Simulation summary

PET-MAD-S 1.6 (machine-learned potential) predicts that monoclinic As2La6SbTe3 (space group No. 12) has a cell volume per atom of 33 Å³/atom.
optB88-vdW predicts that monoclinic Ge3O4 (space group No. 14) ([001] axis strained uniaxially by +1.5%) has a cell volume per atom of 14 Å³/atom.
r2SCAN gives tetragonal Al7AuLa2 (space group No. 115) a cell volume per atom of 21 Å³/atom.
HSE06 predicts that Lu2O2Te (space group P-3m1) (+1% biaxial strain in the (10-10) plane) has a cell volume per atom of 18 Å³/atom.
HSE06 gives monoclinic ordered InTa0.5Nb0.5O4 (space group No. 3) a cell volume per atom of 12 Å³/atom.
r2SCAN predicts that In7N2P4As (space group R3m) (-1.5% uniaxial strain along [11-20]) has a cell volume per atom of 23 Å³/atom.
r2SCAN+rVV10+SOC gives tetragonal B2Ir2LaN (space group No. 139) ([001] axis strained uniaxially by +0.8%) a cell volume per atom of 13 Å³/atom.
r2SCAN gives monoclinic GePSc4Se2 (space group No. 10) a cell volume per atom of 20 Å³/atom.
PET-OMat-S (machine-learned potential) gives tetragonal Au2InSb2Sn (space group No. 115) a cell volume per atom of 26 Å³/atom.
PET-OMAD-S (machine-learned potential) predicts that Zn2CdHgS3Se (space group Pm) (-2.4% biaxial strain in the (001) plane) has a cell volume per atom of 22 Å³/atom.
Stillinger-Weber (force field) predicts that Zn3SSe2 (space group Cc) has a cell volume per atom of 22 Å³/atom.
r2SCAN predicts that rhombohedral Lu6O12W (space group No. 148) has a cell volume per atom of 13 Å³/atom.
SevenNet-l3i5 (machine-learned potential) gives Ti4NbMo3N4 (space group I4mm) a cell volume per atom of 12 Å³/atom.
PBEsol predicts that monoclinic AsCdCs (space group No. 12) has a cell volume per atom of 35 Å³/atom.
PBEsol predicts that ScTl2InCl6 (space group R3) has a cell volume per atom of 30 Å³/atom.
HSE06 gives Li2AgIrCl6 (space group P-3m1) a cell volume per atom of 30 Å³/atom.
WC predicts that rhombohedral C2SiTi (space group No. 160) (at a pressure of 4.5 GPa) has a cell volume per atom of 12 Å³/atom.
PET-OMat-S (machine-learned potential) predicts that Zr2VAl3 (space group R-3m) (+2.4% uniaxial strain along [0001]) has a cell volume per atom of 18 Å³/atom.
vdW-DF-C09 gives orthorhombic Al3CuRu2 (space group No. 65) a cell volume per atom of 13 Å³/atom.
PBEsol predicts that hexagonal CuLaSi (space group No. 194) ([11-20] axis strained uniaxially by -3%) has a cell volume per atom of 21 Å³/atom. Experiment gives unstrained CuLaSi (P63/mmc) a volume of 21.41 Å³/atom (diffraction).
r2SCAN+D3(BJ) gives rhombohedral AlInS3 (space group No. 160) (under biaxial strain of +2.25% in the (0001) plane) a cell volume per atom of 22 Å³/atom.
PBEsol predicts that Cs2SeF2Cl4 (space group I4/mmm) (+1.5% uniaxial strain along [110]) has a cell volume per atom of 28 Å³/atom.
MACE-MPA-0 (machine-learned potential) gives orthorhombic ordered Mg0.5Zn0.5S0.75Te0.25 (space group No. 38) ([010] axis strained uniaxially by -3.6%) a cell volume per atom of 24 Å³/atom.
PBEsol predicts that trigonal Au2Se (space group No. 164) has a cell volume per atom of 19 Å³/atom.